Calculated properties

At the SOGGA level, AgHg₂InS₄ (space group I-42m) ([001] axis strained uniaxially by +3%) shows a volume per atom of 24 Å³/atom.
At the r²SCAN+D4 level, Bi₂Se₃ (space group P-3m1) shows a volume per atom of 30 Å³/atom. In the lab, Bi2Se3 (R-3m) shows a volume of 28.38 Å³/atom (diffraction).
At the PBEsol level, InAlN2 (space group P3m1) (+0.5% biaxial strain in the (11-20) plane) shows a volume per atom of 13 Å³/atom.
According to PBEsol, FeGa₂ (space group Fddd) has a volume per atom of 13 Å³/atom.
At the r2SCAN level, GdCo₂Ge₂ (space group I4/mmm) (remark: not the ground state) shows a volume per atom of 16 Å³/atom.
At the optB86b-vdW level, BaSnTe (space group P-6m2) shows a volume per atom of 35 Å³/atom.
At the r2SCAN level, GaAl₃Sb₂As₂ (space group Pmm2) shows a volume per atom of 26 Å³/atom.
According to SevenNet-l3i5 (machine-learned potential), SrMg₄ (space group I4/m) has a volume per atom of 28 Å³/atom. When SrMg4 (P63/mmc) is measured, the volume is 30.15 Å³/atom (diffraction).